Ge2AsS2 (space group C2/m) by HSE -> theoretical band gap 0.00 eV
ZrCrSi (space group Pnma) by r²SCAN -> theoretical band gap 0.00 eV
Ga4SiO8 (space group C2/m) by HSE -> theoretical band gap 4.60 eV
ScAsO3 (space group R3c) by HSE -> theoretical band gap 2.20 eV
eulytite (bismuth orthosilicate) by an optimally tuned hybrid with spin-orbit coupling -> theoretical band gap 5.55 eV [observed: optical gap 4.35 eV (single crystal, transmission cut-off wavelength)]
MgZn2Te3 (space group Cc) by HSE -> theoretical band gap 2.59 eV
Ca7CuPt2O12 (space group C2) by HSE -> theoretical band gap 3.18 eV
wolframite-type MgWO4 (space group P2/c) by GW (G0W0@HSE06) -> theoretical band gap 5.73 eV [observed: band gap 4.06 eV (wolframite, direct, optical absorption)]
V8Co (space group I4/mmm) by r²SCAN -> theoretical band gap 0.00 eV
anilite Cu7S4 by HSE -> theoretical band gap 0.00 eV [observed: Cu1.75S (alloy, orthorhombic anilite, Pnma): optical gap 2.02 eV (direct-gap extrapolation, thermally evaporated film, Tauc plot)]
Na3LaO3 (space group P-31m) by G0W0 with spin-orbit coupling -> theoretical band gap 5.09 eV
åkermanite (dicalcium magnesium disilicate) by HSE -> theoretical band gap 6.28 eV [observed: optical gap 7.0 eV (roughly, between 10 K and room temperature, from the excitation spectra of Eu²⁺)]
Sr2Cu2CoO2S2 (space group I4/mmm) by HSEsol -> theoretical band gap 2.67 eV
Mg4MnTe4Se (space group I-4) by HSE -> theoretical band gap 3.14 eV
RbScO2 (space group R-3m) by G0W0 with spin-orbit coupling -> theoretical band gap 5.77 eV
AgMg2GaTe4 (space group I-42m) by HSE -> theoretical band gap 2.18 eV
K2AlH5 (space group P4/mmm) by HSE -> theoretical band gap 3.29 eV
CaWO4 (space group I41/a) by GW (G0W0@HSE06) -> theoretical band gap 6.91 eV
Cd4Te2SeS (space group I-42m) by r²SCAN -> theoretical band gap 0.94 eV
spinel sodium tungstate by HSE -> theoretical band gap 6.76 eV
LaAsP4 (space group P21/m) by G0W0 with spin-orbit coupling -> theoretical band gap 0.66 eV
CeScSb (space group I4/mmm) by r²SCAN -> theoretical band gap 0.00 eV
TaNbO4 (space group P21) by HSE -> theoretical band gap 1.12 eV
Ga2SeS (space group P-3m1) by HSE -> theoretical band gap 2.14 eV
CaFe4Al8 (space group I4/mmm) by r²SCAN -> theoretical band gap 0.00 eV
LaNi2H6 (space group P6/mmm) by r²SCAN -> theoretical band gap 0.00 eV
MgZn7Se8 (space group F-43m) by HSE -> theoretical band gap 2.42 eV
Li2CaI4 (space group C2/m) by HSE -> theoretical band gap 5.01 eV
BaMo3O10 (space group P21/c) by GW (G0W0@HSE06) -> theoretical band gap 4.59 eV
germanium diselenide (space group Ibam) by rev-vdW-DF2 -> theoretical band gap 0.59 eV [observed: GeSe2 (amorphous): optical gap 2.1 eV (298 K)]
Bi2Sn3Se6 (space group R-3m) by HSE -> theoretical band gap 0.38 eV
Ba4P2O (space group I4/mmm) by HSE -> theoretical band gap 1.28 eV